Calculated properties

- tetragonal PbTiO3 (P4mm): DFT (r2SCAN) V/N 13 Å³ per atom; vs experiment: volume = 12.62 Å³/atom (298 K, diffraction)
- InSe (C2/m): r2SCAN+D3(BJ) (remark: doubtful: it relaxed to a cell whose proportions differ from the given one's by over 8%) V/N 27 Å³ per atom